Simulation summary

Crystal & Symmetry & Functional & Remark & Highest zone-center phonon frequency [cm-1] & experiment \\
\hline
NaAlSi$_{2}$O$_{6}$ jadeite & - & r²SCAN & without LO-TO splitting & 1084 & - \\
AgC2O2 & C2/m & r²SCAN+rVV10 & without LO-TO splitting & 1804 & - \\
chalcopyrite CuAlS2 & I-42d & r²SCAN & without LO-TO splitting & 442 & highest zone-centre phonon 446 cm⁻¹ (single crystal, 300 K, Raman scattering) \\
1T-ZrS$_{2}$ & - & r²SCAN+rVV10 & without LO-TO splitting & 328 & highest zone-centre phonon 334 cm⁻¹ (1T trigonal, 300 K, micro-Raman spectroscopy) \\
NaAcTi$_{2}$O$_{6}$ & #38 & r²SCAN & without LO-TO splitting & 788 & - \\
KBiHgSe$_{3}$ & #63 & r²SCAN+rVV10 & without LO-TO splitting & 183 & - \\
NiGeS & #9 & r²SCAN & without LO-TO splitting & 395 & - \\
KH$_{2}$F$_{3}$ & #71 & r²SCAN & without LO-TO splitting & 2775 & - \\
rhombohedral HgTiO$_{3}$ & #161 & r²SCAN & without LO-TO splitting & 768 & - \\
Na$_{2}$SrZnSb$_{2}$ & #26 & r²SCAN+rVV10 & without LO-TO splitting & 205 & - \\
anatase-type ZrO$_{2}$ & - & r²SCAN & without LO-TO splitting & 621 & ZrO2 (monoclinic, P21/c): highest zone-centre phonon 757 cm⁻¹ (highest Raman-active mode, Raman spectroscopy) \\
SnGeTe$_{2}$ & #160 & r²SCAN+rVV10 & without LO-TO splitting & 192 & - \\
ErSc$_{3}$O$_{6}$ & #73 & GGA-PBEsol & without LO-TO splitting & 648 & - \\
anti-Ruddlesden-Popper Sr4Sb2O & I4/mmm & r²SCAN & without LO-TO splitting & 298 & - \\
GaSi$_{2}$P & #160 & r²SCAN & without LO-TO splitting & 511 & - \\
K$_{2}$PdCl$_{4}$ & #123 & r²SCAN & without LO-TO splitting & 322 & highest zone-centre phonon 332 cm⁻¹ (powder, far-infrared spectrum) \\
Na5TaO5 & C2/c & r²SCAN & without LO-TO splitting & 765 & - \\
CsLi2Re3O12 & R-3c & r²SCAN & without LO-TO splitting & 1016 & - \\
BN & #160 & HSE & without LO-TO splitting & 1396 & BN (hexagonal, P63/mmc): highest zone-centre phonon 1370 cm⁻¹ (Lorentz oscillator parameters from literature infrared data) \\
Rb2Sr2W3O12 & R-3 & r²SCAN & without LO-TO splitting & 914 & - \\
LiV$_{2}$O$_{6}$H & #13 & r²SCAN+rVV10 & without LO-TO splitting & 1370 & - \\
TlBaI$_{3}$ & #129 & r²SCAN+rVV10 & without LO-TO splitting & 108 & - \\
CuScOS & #129 & GGA-PBEsol & without LO-TO splitting & 583 & - \\
AgCuSe & #63 & HSE & without LO-TO splitting & 220 & - \\